Simulation summary

crystal & space group & case & experiment & functional & remark & result \\
\hline
orthorhombic HgZn3Se2Te2 & Pmm2 & - & - & PBEsol & - & energy of formation -0.41 eV/atom \\
hexagonal ZrSiC2 & P63mc & (0001)-plane biaxial strain: +2.4% & - & HSEsol & - & calculated band gap 1.63 eV \\
YOs4P12 & Im-3 & - & - & PBEsol & - & energy of formation -0.65 eV/atom \\
MnZnS2 & Cm & - & - & HSE06 & - & largest spin moment on one atom 4.352 μB \\
monoclinic Hf2Nb2CN3 & Pm & - & - & r2SCAN & - & volume 11.4 Å³/atom \\
VOBr & - & two-dimensional structure, +1% equibiaxial in-plane strain & - & r2SCAN & - & ionization energy 5.61 eV \\
NaBiO2 & C2/c & - & - & PBE+D4 & - & mean electron mass 0.36 m_e \\
tetragonal Bi2CdS4 & I-42d & at p = 8 GPa & - & GLLB-SC & - & calculated band gap 1.37 eV \\
hexagonal Gd2Au2GaBi & P-6m2 & - & - & PBE & - & calculated band gap 0.00 eV \\
trigonal AgSbI4 & P3m1 & - & - & LDA & - & volume 31.9 Å³/atom \\
rhombohedral Cd4Sn2SiGeO12 & R-3 & - & - & r²SCAN+rVV10 & - & mean electron mass 0.21 m_e \\
cubic LaPb3 & Pm-3m & at the lattice parameters of LaIn3 & - & PBE & - & mean distance to the nearest neighbour 3.394 Å; mean distance from the Pb site to its 12 nearest neighbours 3.394 Å \\
monoclinic Pt2Ni2SiGe3 & Pm & [001] axis strained uniaxially by -0.5% & - & PBE & - & density of states within about 0.2 eV of the Fermi level 0.389 states/eV per atom; energy relative to the unstrained cell 0.099 meV/atom; uniaxial stress, positive in tension -0.637 GPa \\
tetragonal Pb2SnHfO6 & P4/mmm & - & - & MACE-MPA-0 (machine-learned potential) & without LO-TO splitting & top optical phonon 753 cm-1 \\
rhombohedral LaBiRu2O6 & R3 & - & - & BLYP & - & density of states within about 0.2 eV of the Fermi level 0.627 states/eV per atom; spin polarisation near the Fermi level -68.75 %; largest spin moment on one atom 0.643 μB \\
orthorhombic VW2 & Fmmm & (001)-plane biaxial strain: -0.8% & - & r2SCAN & - & density of states within about 0.2 eV of the Fermi level 0.534 states/eV per atom; mean Fermi velocity 6.404 10⁵ m/s \\
Ge2BiSbTe5 & Cm & -1.5% biaxial strain in the (001) plane & - & PBEsol & - & energy relative to the unstrained cell 4.648 meV/atom; mean in-plane stress, positive in tension -1.619 GPa \\
rhombohedral InGaO3 & R32 & (0001)-plane biaxial strain: -2.25% & - & PET-OMat-S (machine-learned potential) & - & energy relative to the unstrained cell 12.91 meV/atom; mean in-plane stress, positive in tension -8.114 GPa \\
Sc2GaAlO6 & Cm & -1% uniaxial strain along [100] & - & PBEsol & - & mean electron mass 0.50 m_e \\
monoclinic SnGeSeTe & Pm & at p = 1 GPa & - & GW (G₀W₀@PBE) & - & calculated band gap 0.27 eV \\
trigonal In2AuSb3 & P-3m1 & - & - & MACE-MPA-0 (machine-learned potential) & - & energy of formation -0.03 eV/atom \\
beta-CsCl & - & - & CsCl (Pm-3m): highest zone-centre phonon 101 cm⁻¹ (film, far-infrared transmission) & PBEsol & without LO-TO splitting & top optical phonon 98 cm-1 \\
cubic Zn2SnO4 & Fd-3m & at the lattice parameters of Cd2SnO4 & - & MACE-MPA-0 (machine-learned potential) & - & elastic constant C11 35.43 GPa; elastic constant C12 64.89 GPa; elastic constant C44 58.83 GPa \\
monoclinic Hf4Si3Ge & P2/m & - & - & PET-MAD-S 1.6 (machine-learned potential) & without LO-TO splitting & top optical phonon 360 cm-1 \\
rhombohedral Zr2Co2PSb & R3m & - & - & PBE & - & energy of formation -0.84 eV/atom \\
orthorhombic NbSi2C2Sn & Imm2 & at p = 3 GPa & - & PET-OMat-S (machine-learned potential) & - & volume 14.7 Å³/atom \\
NbVO5 & Pnma & +2.4% biaxial strain in the (001) plane & - & PBEsol & - & lattice constant a 12.18 Å; lattice constant b 5.685 Å; lattice constant c 6.776 Å; density 3.168 g/cm³; mean distance to the nearest neighbour 1.769 Å; shortest distance from V to its first shell of neighbours 1.695 Å \\
CoNiAl2 & Cmmm & - & - & PET-OMat-S (machine-learned potential) & - & energy of formation -0.62 eV/atom \\
trigonal InGaAl2N4 & P3m1 & (0001)-plane biaxial strain: -2% & - & PBE & - & hole mass (harmonic mean over directions) 0.642 m_e; energy relative to the unstrained cell 11.44 meV/atom; mean in-plane stress, positive in tension -7.679 GPa \\
orthorhombic La3NbO7 & Cmcm & [100] axis strained uniaxially by +2.4% & - & PBEsol & doubtful & mean electron mass 1.54 m_e \\
orthorhombic Mg3CdF8 & Amm2 & - & - & PBEsol & - & volume 12.0 Å³/atom \\
hexagonal AgCuN & P-6m2 & - & - & revPBE+D3(BJ)+SOC & - & volume 13.3 Å³/atom \\